Simulation summary

Within PBEsol+D3, Sb4S3Se3 in Pmc2_1 (+2.4% uniaxial strain along [001]) is found to have a computed lowest direct bandgap of 0.893 eV. Measurements on Sb4S3Se3 (alloy, Pnma) find a band gap of 1.33 eV (nanostructure, optical absorption).
Within DFT-PBE, ZrTiSe4 in P21/m is found to have a computed lowest direct bandgap of 0.334 eV.